Simulation summary

ZrLa2MgO6 (space group R-3), under biaxial strain of +1.5% in the (0001) plane; GAM; directional harmonic mean hole mass ⟨1/m_h*⟩⁻¹ 1.196 mₑ; strain energy 4.937 meV atom⁻¹; mean in-plane stress (negative in compression) 4.532 GPa
HfBaSb2O8 (space group C2/m), under biaxial strain of -0.75% in the (001) plane; PBEsol; electron band mass 0.45 mₑ
Ba2In2O5 (barium indium oxide) (space group Ima2), ε_[010] = -2%, uniaxial; DSH; calculated minimum direct band gap 3.083 eV; vs experiment: Ba2In2O5 (Ima2): optical gap = 2.94 eV (at an unstated temperature, by diffuse reflectance spectroscopy, on a polycrystal)
WHfO5 (space group Cm); GAM; calculated minimum direct band gap 0.994 eV
BiCd2AcO6 (space group R3), R3 ordering, 71% unlike pairs; HSE06; length of lattice vector a 5.835 Å; lattice parameter c 15.50 Å; volumetric mass density 8.248 g/cm^3; average distance from each atom to its closest neighbor 2.168 Å
NiZrGe (space group Pnma), under uniaxial strain of +2% in the [010] direction, other dimensions fixed; MACE-MPA-0 (machine-learned potential); strain energy 4.690 meV atom⁻¹; applied uniaxial stress (σ > 0 for tension) 4.667 GPa
AlZnTi (space group P63/mmc), under uniaxial strain of +2% in the [1-100] direction, other dimensions fixed; PBEsol; strain energy 4.216 meV atom⁻¹; applied uniaxial stress (σ > 0 for tension) 4.346 GPa
AlFeRe (space group I4mm); SevenNet-l3i5 (machine-learned potential) (remark: doubtful: it relaxed to a cell whose proportions differ from the given one's by over 8%; without LO-TO splitting); maximum zone-center phonon frequency (no LO-TO splitting) 403 cm-1
SnNiRhPrSb (space group P4/nmm); PBEsol; E_f -0.71 eV/atom
Ag2CdZn3Ga2S8 (space group P1), at 4 GPa; HSE06; distance from Ag to its farthest first-shell neighbor 2.524 Å; volume strain ε_V -5.007 %
GdCsSe2 (space group P63/mmc), fixed CsGdS2 cell; DSH; maximum spin magnetic moment on a single atom 6.958 μ_B
FeSc2Mg (space group P4/mmm), +2% biaxial strain in (001), no Poisson relaxation; SevenNet-0 (machine-learned potential) (remark: without LO-TO splitting); maximum zone-center phonon frequency (no LO-TO splitting) 197 cm-1
C6H28N6S6Ge2 (space group P-1); PBEsol; Voigt–Reuss–Hill shear modulus 6.89 GPa; aggregate Young's modulus Y (VRH) 18.12 GPa; Poisson's ratio from the Hill-averaged bulk and shear moduli 0.314; longitudinal sound velocity v_l (polycrystalline) 3.830 km/s; polycrystalline transverse sound velocity 1.994 km/s
RbKSe2O8F2 (space group P1), under biaxial strain of -1% in the (010) plane; r2SCAN; calculated minimum direct band gap 3.549 eV
Ni4SnSiO8 (space group F-43m), spins up-up-down-down; PBEsol+SOC; total magnetic moment per atom 0.00 μB per atom
CdRhSi2 (space group P4/nmm); PBEsol; DOS within ~0.2 eV of E_F 0.294 states/eV per atom
La2AgAuO4 (space group P-1), -1% uniaxial strain along [010]; r2SCAN; strain energy 0.511 meV atom⁻¹; applied uniaxial stress (σ > 0 for tension) -0.849 GPa
C23H12F3NO6Se4 (space group P-1); LDA; calculated minimum direct band gap 0.984 eV
MgHg3S4 (space group Amm2), [001], [010] shear strain component = +1.2%; r2SCAN; strain energy 0.270 meV atom⁻¹; stress in shear 0.286 GPa
MoCl6 (space group P-31m), at p = 2 GPa; GW (G0W0 from r²SCAN); calculated minimum direct band gap 2.164 eV
Mo4WNb2 (space group Fmm2), ε_[010] = +2.4%, uniaxial; r2SCAN; distance from W to its farthest first-shell neighbor 3.257 Å; mean ε_trans -0.780 %
PtPdCo6Zr8 (space group P2/m); TM (remark: doubtful: it includes the strain energy of another functional's geometry); E_f -0.38 eV/atom
Sb3Al2P3As2 (space group R3m); r2SCAN; volumetric mass density 3.874 g/cm^3; average distance from each atom to its closest neighbor 2.511 Å; length of lattice vector a 3.890 Å; lattice parameter c 64.94 Å; mean distance between the antimony site and the 4 closest atoms 2.887 Å
orthorhombic ZnSnN2 (space group Pna21); GLLB-SC; electron band mass 0.08 mₑ
PbGeBr4 (space group C2/m); SCAN+rVV10; calculated minimum direct band gap 2.461 eV
Ti2Te (space group C2/m); SCAN+rVV10 (remark: doubtful: it includes the strain energy of another functional's geometry); E_f -0.54 eV/atom
Pt7Mo6 (space group R-3m); EAM (force field) (remark: doubtful: the cell is unstable against strain in DFT); Voigt–Reuss–Hill shear modulus 79.43 GPa; aggregate Young's modulus Y (VRH) 214.2 GPa; C11 366.2 GPa; C12 196.0 GPa; C13 169.9 GPa; C33 322.4 GPa
Ta2B (ditantalum boride) (space group I4/mcm), +4.5% biaxial strain in (001), no Poisson relaxation; r2SCAN; average distance from each atom to its closest neighbor 2.521 Å; shortest B–neighbor distance in the first coordination shell 2.436 Å; distance from B to its farthest first-shell neighbor 2.563 Å
Sn6Pd4AuCo (space group P-3m1); MACE-MPA-0 (machine-learned potential); lowest optical phonon frequency at Γ (imaginary shown as negative) 41.95 cm-1
Li5PS (space group P4/mmm); HSE06; calculated bandgap 2.13 eV
Al6GaNAs6 (space group Cm); HSE06; calculated minimum direct band gap 1.097 eV
HgSnPb3Se5 (space group R3m); PET-OMat-S (machine-learned potential); lowest optical phonon frequency at Γ (imaginary shown as negative) 17.02 cm-1